Formula  Space group  Case  Functional  Remark  Result  expt.
CsNbSBr4  C2  -  HSE06 hybrid DFT  relaxed again to a b axis 9% longer than its try's  frequency of the most intense Raman mode above 50 cm⁻¹ calculated with HSE06 551 1/cm; Raman scattering efficiency of the strongest peak above 50 cm⁻¹ (HSE06) 286.2 10⁻⁹ per cm and steradian; HSE06-calculated total Raman efficiency S_tot for shifts above 50 cm⁻¹ without LO lines 1088.6 10⁻⁹ per cm and steradian; HSE06 area fraction of the strongest peak in the Raman spectrum 26 %; ω_max(Γ) in HSE06 without LO-TO splitting 551 1/cm  -
α-Ge  -  -  HSE06 hybrid DFT  -  theoretical band-gap energy 0.80 eV  -
K4CdP2  #166  -  r2SCAN meta-GGA  -  shear modulus 9 GPa; Young's modulus E 22 GPa  -
SrCaAl4O8  Imm2  (110) surface  r2SCAN meta-GGA  -  specific surface energy 1.84 J/m²  -
BaIn2Bi  #63  -  r2SCAN+rVV10  -  formation energy -0.58 eV/atom  -
Y2WO6  #136  -  r2SCAN meta-GGA  -  ρ 6.24 g/cm^3; E_compound − E_competing phases 95 meV/atom; energy of cohesion 6.92 eV/atom  Y2WO6 (P21/m): density = 6630 kg/m³
MnGa2  #123  double counting: fixed, bands: r2scan, kelvin: 600  r2SCAN+DMFT at 600 K with a fixed double counting, paramagnetic  -  paramagnetic DMFT band gap 0.0 eV; maximum single-axis long-lived local moment of the paramagnetic phase from DMFT 2.50 μB; largest DMFT instantaneous on-site magnetic moment (z component) 2.99 μB  -
Mg3SbN  Pm-3m  -  r2SCAN meta-GGA  -  volume per atom 16.4 Å³ per atom  -
Li2B2S5  #63  -  r2SCAN+rVV10  -  ρ 1.88 g/cm^3; E_compound − E_competing phases 29 meV/atom; energy of cohesion 4.27 eV/atom  -
KMn3O6  #15  -  r2SCAN+U  -  formation energy -1.97 eV/atom  -
BaRh12B6  R-3m  -  r2SCAN meta-GGA  -  volume per atom 12.8 Å³ per atom  -
XA-type Fe2CoSi  -  -  DFT (PBEsol)  -  shear modulus 104 GPa; Young's modulus E 274 GPa  -
LiCaN  #62  -  r2SCAN+rVV10  -  shear modulus 44 GPa; Young's modulus E 110 GPa  -
kotulskite (PdTe)  #194  -  the RPA on formation and cohesion (on r2SCAN's orbitals)  -  cohesive energy E_coh from ACFDT-RPA 3.24 eV/atom; ACFDT-RPA formation energy -0.341 eV/atom  cohesive energy = 3.24 eV per atom (heats of formation), formation enthalpy = -9 kcal/mol (298 K)
VO2(B)  -  -  r2SCAN+U  -  largest local moment 1.05 μB; saturation magnetic polarisation J_s 0.34 T; unsigned degree of spin polarisation at E_F 100 %; magnetic energy difference ΔE = E_other − E_FM (lowest-energy other order) 7 meV per magnetic atom  -
Pb3SnTe4  #123  (111) slab  r2SCAN+rVV10  -  specific surface energy 0.37 J/m²  -
Cu2ZnGeTeS3  P1  -  r2SCAN+rVV10  -  net magnetic moment μ 0.00 Bohr magnetons per atom  -
Zn2Mo3O8  P63mc  -  HSE06 hybrid DFT  -  theoretical smallest valence-to-conduction band separation at the same k-point 3.00 eV; ρ 6.38 g/cm^3  smallest direct gap = 1.9 eV (single crystal, photoelectrochemical photocurrent spectrum)
SrMg2P2  #164  -  HSE06 hybrid DFT  -  theoretical band-gap energy 2.11 eV  -
PbNdO  P4/nmm  -  r2SCAN+rVV10  -  ρ 8.95 g/cm^3; E_compound − E_competing phases -36 meV/atom; density of states at the Fermi level 0.20 per eV per atom  -
Co21Sn2B6  Fm-3m  (110) surface  r2SCAN meta-GGA  -  specific surface energy 2.38 J/m²  -
YZr2N3  #139  -  r2SCAN meta-GGA  -  ρ 6.78 g/cm^3; E_compound − E_competing phases 46 meV/atom; density of states at the Fermi level 0.25 per eV per atom  -
Ta5Ga3  #140  -  r2SCAN meta-GGA  -  net magnetic moment μ 0.00 Bohr magnetons per atom  -
Rb2NaGaF6  #225  -  r2SCAN meta-GGA  -  formation energy -3.09 eV/atom  -